DFT results

At the HSE06@PBE level, Rb3BrI2 (P4/mmm) shows a computed smallest direct gap of 4.609 eV.
According to non-SCC DFTB+LJ (tight binding), a sheet of BN (P-6m2) (2 layers) has a computed smallest direct gap of 3.932 eV. When BN (hexagonal (h-BN), P63/mmc) is measured, the smallest direct gap is 6.4 eV (film, 300 K, photocurrent spectroscopy).
At the HSE06@PBE level, a GaAl₂As₃(100) slab (I-4m2) (6.0 Å slab) shows a computed smallest direct gap of 1.296 eV.
At the HSE06@PBE level, the (11-20) surface of Ga2AlPAs2 (P3m1) (10.0 Å film) shows a computed smallest direct gap of 1.892 eV.